r2SCAN predicts that Sc2Rh3Ge5 (space group Cmc21) has a formation energy of -0.72 eV/atom.
PBEsol gives Ca$_{3}$Rh$_{2}$Bi$_{3}$ (space group Cmcm) a formation energy of -0.64 eV/atom.
r2SCAN gives HfZr9In2 (space group P4/mmm) a formation energy of -0.18 eV/atom.
HSE06+D3 predicts that RbNaTe (space group P4/nmm) has a formation energy of -1.18 eV/atom.
r2SCAN predicts that Ca$_{2}$BeN$_{2}$ (space group I4/mmm) has a formation energy of -1.16 eV/atom.
r2SCAN predicts that Zr$_{3}$GeN (space group Cmcm) has a formation energy of -1.30 eV/atom.
HSEsol gives zinc-blende GaAs a formation energy of -0.45 eV/atom. Measurements on it find a formation enthalpy of -17 kcal/mol, or -0.369 eV/atom (298 K).
HSE06 gives InAlSeS2 (space group P61) a formation energy of -0.92 eV/atom.
r2SCAN predicts that KZn4SbO7 (space group P63mc) has a formation energy of -1.70 eV/atom.
r2SCAN gives Ba4PbBi3O12 (space group C2/m) a formation energy of -1.97 eV/atom.
r2SCAN predicts that CuMn$_{2}$Te$_{4}$ (space group Fd$\bar{3}$m) has a formation energy of -0.38 eV/atom.
r2SCAN+rVV10 predicts that Sc$_{5}$BSe$_{4}$ (space group R$\bar{3}$m) has a formation energy of -1.55 eV/atom.
PBEsol gives YNi4P2 (space group P42/mnm) a formation energy of -0.92 eV/atom.
r2SCAN gives Y$_{4}$SbTe$_{3}$ (space group Pm$\bar{3}$m) a formation energy of -1.52 eV/atom.
r2SCAN+rVV10 gives Ag2BeSnTe4 (space group I-4) a formation energy of -0.21 eV/atom.
r2SCAN gives Y$_{5}$Au$_{2}$Si$_{2}$ (space group Cmce) a formation energy of -0.84 eV/atom.
r2SCAN+rVV10 gives AgTaWO$_{6}$ (space group Ima2) a formation energy of -2.24 eV/atom.
r2SCAN gives Ni$_{3}$Pt$_{2}$B$_{2}$ (space group C2/m) a formation energy of -0.24 eV/atom.
r2SCAN predicts that Pd$_{4}$As$_{3}$Se$_{5}$ (space group R3) has a formation energy of -0.35 eV/atom.
LDA gives Th$_{2}$CN (space group R$\bar{3}$m) a formation energy of -1.05 eV/atom.
r2SCAN gives Sc$_{2}$GeN (space group P6$_{3}$/mmc) a formation energy of -1.43 eV/atom.
r2SCAN predicts that Sr2Bi3Nb3O14 (space group P-1) has a formation energy of -2.47 eV/atom.
r2SCAN gives Pd16S7 (space group I-43m) a formation energy of -0.32 eV/atom. Measurements on it find a formation enthalpy of -579 kJ/mol (give or take 0.016, at 298 K, by high-temperature mixing calorimetry).
r2SCAN gives Ba$_{3}$NiO$_{5}$ (space group I4/mcm) a formation energy of -2.24 eV/atom.